[r2SCAN+rVV10 with HSE06 band edges] P42/nmc Nb4O5(100) on P3121 GaPO4(10-12) (remark: this method failed a lab check: a barrier's change between two metals on one substrate): electron barrier = 2.06 eV, hole barrier = 4.65 eV
[r2SCAN+rVV10] ML GeS in contact with ZrN(100) (remark: the sheet didn't stay whole): unrelaxed work of separation = 1.26 J/m², spacing = 2.81 Å, work function of the contact = 2.23 eV, change of vacuum level on adding the sheet = 1.41 eV
[r2SCAN+rVV10 with HSE06 band edges] Fm-3m RbH(110) on Fm-3m RbCl(100), fit 2: valence offset (film less substrate) = 2.77 eV, conduction offset (film less substrate) = 0.376 eV
[HSE06 + spin-orbit coupling] Al0.0625Ga0.9375As0.6875P0.3125/GaAs interface grown on GaAs(001): electron barrier from the first layer into the second = -0.189 eV, hole barrier from the first layer into the second = -0.123 eV, calculated first layer's gap = 1.62 eV, calculated second layer's gap = 1.30 eV
[r2SCAN+rVV10 with HSE06 band edges] orthorhombic ScAlN2(010) [wurtzite (10-10)]/orthorhombic Ag2SeO4(011): valence offset (film less substrate) = 1.03 eV, conduction offset (film less substrate) = 3.20 eV
[r2SCAN+rVV10] P212121 KAs(001) on Pnma YF3(010): work of separation = 0.267 J/m², shortest distance across = 2.56 Å, interface dipole = -0.739 eV
[DFT-r2SCAN] Co8 Fe1 in I4/mmm: largest atomic moment = 2.93 μB, magnetisation = 2.07 T, size of the spin polarisation at Fermi level = 59 %, lead of parallel spins over the best other order = 175 meV per magnetic atom
[DFT-HSE06] chromic anhydride in Ama2: calculated least direct gap = 3.49 eV [experiment: band gap = 2.0 eV]
[r2SCAN+rVV10] cubic Pt(110)/rhombohedral RbIO3(11-20) stack (remark: this method failed a lab check: work of separation): work of separation = 0.898 J/m²
[r2SCAN+rVV10] orthorhombic Ca3SiO(100)/cubic Ge(110) stack: work of separation = 1.80 J/m², shortest distance across = 2.27 Å, interface dipole = -2.32 eV
[DFT-r2SCAN] Ba2 O3 Sr1 in P-3m1: volume = 19.9 Å³ per atom
[r2SCAN+rVV10] cubic Au(110)/rhombohedral RbTmS2(10-14) stack (remark: this method failed a lab check: work of separation): work of separation = 1.09 J/m²
[r2SCAN+rVV10] cubic Ge(110)/hexagonal CaIn2P2(10-10) stack, lattice match 2: work of separation = 0.977 J/m², shortest distance across = 2.34 Å, interface dipole = 1.41 eV
[r2SCAN+rVV10 with HSE06 band edges] hexagonal Ti2AlC(0001)/cubic PbTiO3(110) interface (remark: this method failed a lab check: a barrier's change between two metals on one substrate): electron barrier = 0.148 eV, hole barrier = 2.56 eV
[r2SCAN+rVV10 with HSE06 band edges] Fd-3m Ag2MoO4(111) on P63/mmc WSe2(0001): valence offset (film less substrate) = -0.111 eV, conduction offset (film less substrate) = 1.97 eV
[DFT-r2SCAN] CuAu I: bulk modulus = 158 GPa [experiment: CuAu (alloy, Fm-3m): bulk modulus = 163 GPa ((C11+2C12)/3 from measured elastic constants)]
[G0W0@r2SCAN (with r2SCAN's spin-orbit coupling added)] ordered Mg0.75Zn0.25Te in P-43m: calculated least direct gap by G0W0 with spin-orbit coupling = 3.18 eV, calculated excess of the least direct gap over the band gap by G0W0 with spin-orbit coupling = 0.00 eV
[r2SCAN+rVV10] Sr3Al2As4 in C2/c: net moment = 0.00 μB per atom
[r2SCAN+rVV10 with HSE06 band edges] cubic CdSe(100)/cubic ZnSe2(100): valence offset (film less substrate) = -0.493 eV, conduction offset (film less substrate) = -0.756 eV
[r2SCAN+rVV10 with HSE06 band edges] Co(0001) on a La2SiO5(−101) substrate: electron barrier = 2.63 eV
[r2SCAN+rVV10] I4mm BaSrTi2O6(110) [perovskite (100)] on Pm-3m BaSnO3(100): work of separation = 2.87 J/m², shortest distance across = 2.04 Å, interface dipole = -2.06 eV
[r2SCAN+rVV10] P63/mmc Cd(0001) on Fd-3m ZrW2(111), fit 2: work of separation = 3.12 J/m², shortest distance across = 2.83 Å, contact potential = -1.20 eV
[r2SCAN with HSE06 band edges] ZrGe2 contact to GaAs(110) (remark: this method failed a lab check: a barrier's change between two contacts on one III–V crystal; this method failed a lab check: a barrier's change between two nitrides or other such compounds on Si or Ge): electron barrier = 0.298 eV, hole barrier = 0.927 eV
[r2SCAN+rVV10 with HSE06 band edges] rhombohedral MgTiO3(01-12)/hexagonal ZnO(11-20): valence offset (film less substrate) = -0.849 eV, conduction offset (film less substrate) = 1.90 eV